DFT results

Calculations on the (110) surface of LiSr₄Si₄N₈F (P4nc, no. 104) (terminated by a half-occupied layer of N over Si, from the bulk band edges) with HSE06 hybrid DFT yield an ionization energy of 4.63 eV.
With HSE06 hybrid DFT, we obtain for the P–vacancy pair moving on the As sublattice in zinc-blende BAs (singly negative, unpaired electrons: 2) (remark: In r2SCAN the search met a form with two or more host atoms on other elements' sites, 4.1 eV under the path's top) a migration barrier (in all three dimensions) of 6.40 eV and a top of the highest hop in which the guest moves of 6.40 eV.
With HSE06 hybrid DFT, we obtain for substitutional Ga on the Hf site complexed with substitutional W on the Hf site (GaHf–WHf) in HfZrO₄ (Pc, no. 7) (ordered mixed crystal) (remark: some electrons of Ga_Hf–W_Hf(-7) may be the host's own; Ga_Hf–W_Hf(-7) may not be converged; the host may rearrange around Ga_Hf–W_Hf(-7); some electrons of Ga_Hf(-3) may be the host's own; the host may rearrange around Ga_Hf(-3); some electrons of W_Hf(-4) may be the host's own; a level of Ga_Hf–W_Hf may be missing) a binding energy (positive if they attract) (Ga_Hf(-3) + W_Hf(-4) → Ga_Hf–W_Hf(-7)) of -0.45 eV.
With r2SCAN meta-GGA, we obtain for the (100) surface of Al₂SeO₆ (Pnnm, no. 58) (terminated by 2 O over O) a filled surface states above valence top of 0.47 eV and a tensile surface stress averaged over directions of -0.6 N/m.
Calculations on the (100) surface of LaSbTe (P4/nmm, no. 129) (terminated by LaSbTe over LaSbTe) with r2SCAN+rVV10 yield a tensile surface stress averaged over directions of 0.5 N/m.
Calculations on V_O migration in rock-salt SrO (doubly positive) with RPA+ on r2SCAN's orbitals (remark: not checked against measurements) yield a migration barrier (one hop, over the shortest distance, 3.65 Å) of 1.70 eV.
Calculations on a Cu interstitial defect (Cuᵢ) in Si₂(CN₂)N₂ (Aea2, no. 41) (growth conditions most conducive to defect formation) with r2SCAN with HSE06 band edges (remark: further charges may be stable) yield a formation energy with Fermi level in mid gap of 2.21 eV.
Calculations on a random alloy of IrAs1.5P1.5 (Im-3) with HSE06 hybrid DFT yield a theoretical band gap of 0.78 eV.
Calculations on Pd9Te4 (P21/c) with r2SCAN meta-GGA yield a volume of 18.2 Å³ per atom. When Pd9Te4 (P21/c) is measured, the volume is 17.66 Å³/atom (diffraction).
Calculations on the (001) surface of NaPTeO₅ (P1̄, no. 2) (terminated by O over Na, from the bulk band edges) with r2SCAN meta-GGA yield an ionization energy of 7.10 eV.
Calculations on a Ni interstitial defect (Niᵢ) in alpha-Al₂O₃ (R3̄c, no. 167) (growth conditions most conducive to defect formation) with r2SCAN with HSE06 band edges yield a formation energy with Fermi level at valence band top (charge +4) of -4.19 eV, a formation energy with Fermi level at valence band top (charge +3) of -3.70 eV, a formation energy with Fermi level at valence band top (charge +2) of -2.71 eV, a formation energy with Fermi level at valence band top (charge +1) of 1.94 eV, a formation energy with Fermi level at valence band top (charge 0) of 7.76 eV and a formation energy with Fermi level at valence band top (charge -1) of 15.69 eV.
With r2SCAN meta-GGA, we obtain for the (010) surface of ZrIr (Cmcm, no. 63) (terminated by Zr over Ir) a surface energy of 1.84 J/m².
Calculations on substitutional N on the Se site (NSe) in Sr₂GaAlSe₅ (Cmc2₁, no. 36) (position 4a, x/a = 0, y/b = 0.31, z/c = 0.29) with r2SCAN+rVV10 with HSE06 band edges yield a zero phonon line (electron capture at charge 0) of 1.37 eV, a relaxation energy (electron capture at charge 0) of 0.69 eV, a mean phonon energy (electron capture at charge 0) of 43 meV, a classical barrier to nonradiative capture (electron capture at charge 0) of 0.17 eV, an emission peak if radiative (electron capture at charge 0) of 0.68 eV and an emission width at 300 K (electron capture at charge 0) of 0.49 eV.
With HSE06 hybrid DFT, we obtain for substitutional Li on the Mg site (LiMg) in clinoenstatite (MgSiO₃) (P2₁/c, no. 14) (4e site (0.24, 0.01, 0.46)) (remark: further charges may be stable) an emission width at 300 K (electron capture at charge 0) of 0.86 eV.
With r2SCAN with HSE06 band edges, we obtain for an Al-site vacancy (VAl) in InAl₃P₄ (P4̄3m, no. 215) a transition level above valence band (-2/-3) of 1.70 eV and a transition level below conduction band (-2/-3) of 0.71 eV.
Calculations on Cl on O's site in BaSbO2Cl (Cmcm) with r2SCAN with HSE06 band edges yield a transition level above valence band (+1/0) of 2.99 eV, a transition level below conduction band (+1/0) of 0.99 eV, a transition level above valence band (0/-1) of 3.10 eV and a transition level below conduction band (0/-1) of 0.88 eV.
With DD-RSH-CAM, we obtain for Sn on In's site in luzonite-type In3GaAs4 (P-43m) a transition level above valence band (+1/0) of 0.66 eV and a transition level below conduction band (+1/0) of 0.00 eV.
With HSE06 hybrid DFT, we obtain for substitutional C on the N site (C_N) in Ba₂VN₃ (Cmce, no. 64) (8e site (0.25, 0.28, 0.25)) a transition level above valence band (+1/0) of 0.36 eV, a transition level below conduction band (+1/0) of 2.04 eV, a transition level above valence band (0/-1) of 0.90 eV and a transition level below conduction band (0/-1) of 1.51 eV.
With r2SCAN+rVV10 with HSE06 band edges, we obtain for substitutional F on the Te site (FTe) in MgCdTe₂ (Pmc2₁, no. 26) (under growth conditions most conducive to the defect, on the 2a site at (0, 0.16, 0.63)) a formation energy with Fermi level in mid gap of 1.65 eV.
With HSE06 hybrid DFT, we obtain for the (100) surface of CsSbSe2 (P21/c) (ending in CsSe over Se, from the bulk band edges) an electron affinity of 2.52 eV.
Calculations on the (112̄0) surface of La₃PdAl₃Ge₂ (P6̄2m, no. 189) (terminated by Al over 2 La) with r2SCAN meta-GGA yield a work function of 2.34 eV.
With r2SCAN+rVV10, we obtain for the (100) surface of Sr₅Ge₂P₆ (Pbam, no. 55) (terminated by a half-occupied layer of Sr over P) an outer atoms move out from slab middle (Sr) of -0.22 Å.
Calculations on the (001) surface of LaFeGe₃ (I4mm, no. 107) (terminated by 2 Ge over Fe and, on the other side, terminated by Ge over La) with r2SCAN meta-GGA yield a mean surface energy of 1.11 J/m² and a mean tensile surface stress averaged over directions of 1.3 N/m.
Calculations on a neutral O vacancy in Co2B2O5 (P-1) (site 2i at 0.06 0.86 0.3, O-rich) with r2SCAN+U yield a change of net moment of 0.0 μB.